Computed values

| Crystal | Space group | System | Functional | Remark | Result | experiment |
|---|---|---|---|---|---|---|
| La₄RhAg₂In | R3̄m, rhombohedral | - | r2SCAN | - | electronic DOS in a window of about ±0.2 eV centered on the Fermi energy 0.646 states/eV per atom | - |
| WAu₅ | P6̄2m, hexagonal | - | PBEsol | - | electronic DOS in a window of about ±0.2 eV centered on the Fermi energy 0.588 states/eV per atom | - |
| Ba₂ZnS₃ | Pnma, orthorhombic | +1.6% biaxial strain in the (001) plane | PET-OMat-S+D3(BJ) (machine-learned potential) | - | strain energy Es 3.286 meV per atom; ⟨σ∥⟩ (tension positive) 1.206 GPa | - |
| wurtz-kesterite Ag₂ZnSiS₄ | - | +0.5% uniaxial strain along [001] | GLLB-SC | - | computed direct band gap 3.350 eV | unstrained Ag2ZnSiS4 (Pc): optical gap 3.28 eV |
| Ir₂PtNi | I4̄m2, tetragonal | - | WC | doubtful: the average over energy may be far from the value at the Fermi level itself, and can even change the other way | electronic DOS in a window of about ±0.2 eV centered on the Fermi energy 1.173 states/eV per atom | - |
| Ge₂N₂O | Cmc2₁, orthorhombic | - | PBEsol | - | average electron effective mass 0.32 m_e | - |
| Mg₄GaSn₅ | P4/mmm, tetragonal | - | r2SCAN | - | cell parameter a 3.333 angstrom; lattice parameter c 21.03 angstrom; mass density 5.406 g/cm^3; average nearest-neighbor distance 3.155 angstrom | - |
| TiNiSi₂ | P4/mmm, tetragonal | - | AM05 | - | atomic volume 12.4 Å^3/atom | - |
| PbHgS2 | P3m1 | - | PET-OMat-S (machine-learned potential) | without LO-TO splitting | ω_max(Γ) 272 cm^-1 | - |
| MnAl₆Ga₂ | P6̄2m, hexagonal | - | r2SCAN | without LO-TO splitting | ω_max(Γ) 335 cm^-1 | - |
| boron carbide (B₁₃C₂) | - | - | HSE06 | - | formation enthalpy -0.07 eV atom⁻¹ | - |
| NiCr₂SnO₆ | R3, rhombohedral | - | SevenNet-0 (machine-learned potential) | - | atomic volume 10.9 Å^3/atom | - |
| IrCoAl₂ | P4/mmm, tetragonal | +2% biaxial strain in the (001) plane | HSE06 | - | electronic DOS in a window of about ±0.2 eV centered on the Fermi energy 0.186 states/eV per atom; near-EF spin polarization 1.50 %; largest single-site spin moment (m_max) 0.996 μB | - |
| rock-salt YN | Fm-3m | -1% biaxial strain in the (111) plane | revTPSS | - | atomic volume 14.4 Å^3/atom | unstrained YN (Fm-3m): volume 14.50 Å³/atom (diffraction) |
| CsRbSnF₆ | P312, trigonal | - | SevenNet-l3i5 (machine-learned potential) | - | Hill-averaged shear modulus GH 6.49 GPa; E_VRH 17.06 GPa; second-order elastic constant C11 32.58 GPa; second-order elastic constant C12 20.76 GPa; second-order elastic constant C13 8.90 GPa; second-order elastic constant C33 14.58 GPa | - |
| In₂Ga₃AlAs₆ | P1, triclinic | - | r2SCAN | - | mass density 5.155 g/cm^3; average nearest-neighbor distance 2.492 angstrom; cell parameter a 8.232 angstrom; lattice parameter b 8.233 angstrom; lattice parameter c 9.173 angstrom | - |
| Mg₂CoAl | P6₃/mmc, hexagonal | on the lattice of Mg2PtAl | TPSS | - | electronic DOS in a window of about ±0.2 eV centered on the Fermi energy 0.847 states/eV per atom | - |
| Ta₄CoFe₃ | P4/mmm, tetragonal | - | PBEsol | - | total magnetic moment per atom 0.52 Bohr magnetons per atom | - |
| Hf₂VSe₄Te₂ | C2/m, monoclinic | - | rev-vdW-DF2 | - | atomic volume 25.0 Å^3/atom | - |
| Ba₅V₄NiO₁₅ | Cmmm, orthorhombic | - | PBE+U | - | cell parameter a 5.671 angstrom; lattice parameter b 28.23 angstrom; lattice parameter c 4.024 angstrom | - |
| BaBiCuSe₃ | Cmcm, orthorhombic | - | r2SCAN | - | formation enthalpy -1.04 eV atom⁻¹ | - |
| Sc₃Pd | Cmcm, orthorhombic | on the lattice of Sc3Ni | r2SCAN | - | computed band gap 0.00 eV | - |
| Fe₃Sn | P6₃/mmc, hexagonal | - | HISS | - | computed band gap 0.00 eV | - |
| 9R-BaSiO₃ | - | -1.5% biaxial strain in the (0001) plane | SCAN | - | average electron effective mass 0.43 m_e | - |